Simulation summary

With GGA-PBEsol, we obtain for alpha-GeTe [R3m] (at 3 GPa) an elastic constant C44 of 62.98 GPa, a Poisson's ratio (Hill average) of 0.210, a longitudinal speed of sound in a polycrystal of 4.203 km/s, a transverse speed of sound in a polycrystal of 2.545 km/s and an elastic Debye temperature of 287.5 K. As measured, GeTe (R3m) at ambient pressure has a Poisson's ratio of 0.27 (resonant ultrasound spectroscopy at room temperature), a longitudinal speed of sound of 2.98 km/s (polycrystal, 300 K, resonant ultrasound) and a transverse speed of sound of 1.8 km/s (polycrystal, resonant ultrasound spectroscopy). As measured, GeTe (rhombohedral, R3m) at ambient pressure has a Debye temperature of 215.3 K (ceramic, 300 K, from elastic constants, derived from ultrasonic sound velocities).

Calculations on Al with PET-OMAD-S (machine-learned potential) yield a shear modulus (Hill average) of 37.25 GPa, a Young's modulus (Hill average) of 96.99 GPa, an elastic constant C11 of 122.0 GPa, an elastic constant C12 of 61.32 GPa, an elastic constant C44 of 42.71 GPa and a highest zone-centre vibration of the computed cell of 310.8 cm⁻¹. Experiment gives it a shear modulus of 26.1 GPa (fcc, polycrystal), a Young's modulus of 70 GPa (thin rod), a C11 of 106.8 GPa (single crystal, 300 K), a C12 of 61 GPa (fcc, single crystal) and a C44 of 29 GPa (fcc, single crystal).

Calculations on Mg2CaAs2 [P-3m1] with r²SCAN yield a calculated band gap of 1.68 eV.

With GGA-PBEsol, we obtain for alpha-ThSi2-type CaSi2 a resistivity at 300 K of 27.5 μΩ cm. As measured, CaSi2 (6-layer polytype, R-3m) has a resistivity of 63 μΩ cm (single crystal, 295 K).

With PET-MAD-S 1.6 (machine-learned potential), we obtain for Mg2GeO4 [Fd-3m] (+0.75% biaxial strain in the (001) plane) a mean lattice thermal conductivity at 300 K of 29.59 W/(m K), a lattice thermal conductivity across the c axis at 300 K of 29.59 W/(m K), a lattice thermal conductivity along the c axis at 300 K of 29.59 W/(m K) and a mean lattice thermal conductivity at 300 K with a single isotope of each element of 30.80 W/(m K).

With GGA-PBE, we obtain for α-alane (AlH3) (+1% (10-10) biaxial strain) a calculated smallest direct gap of 1.759 eV. In experiments on unstrained AlH3 (R-3c), the optical gap is 3.72 eV (powder, UV-vis diffuse reflectance absorption edge).

Calculations on LiIO3 [P63] with GGA-PBE yield a volume of 13.9 Å³ per atom. As measured, it has a volume of 13.44 Å³/atom (diffraction).

With GGA-PBEsol, we obtain for Nb3TiH8 [Pm-3m] a longitudinal speed of sound in a polycrystal of 6.747 km/s, a transverse speed of sound in a polycrystal of 3.488 km/s and an elastic Debye temperature of 594.0 K.

Calculations on fcc Ir [Fm-3m] (+3.6% uniaxial strain along [001]) with PBEsol+SOC yield a calculated band gap of 0.00 eV. Experimentally, unstrained Ir (Fm-3m) has a band gap of 0 eV (a metal, no gap).

Calculations on cubic Mg2Si (+2.4% strain along [111], no Poisson relaxation) with HSE03 yield a calculated smallest direct gap of 2.143 eV. Experiment gives unstrained Mg2Si (Fm-3m) a smallest direct gap of 2.17 eV.

With PBEsol+D3(BJ), we obtain for Li3Sb [Fm-3m] (+0.8% (001) biaxial strain) a mean electron mass of 0.36 electron masses.

Calculations on B2 RuSi (uniaxial [110] strain of +0.75%) with GGA-PBEsol yield a density of 8.689 g/cm³, a mean distance to the nearest neighbour of 2.511 Å, a shortest distance from Si to its first shell of neighbours of 2.511 Å, a longest distance from Si to its first shell of neighbours of 2.532 Å and a mean transverse strain of -0.273 %. In the lab, unstrained RuSi (β, B2, Pm-3m) shows a density of 8.5 g/cm³.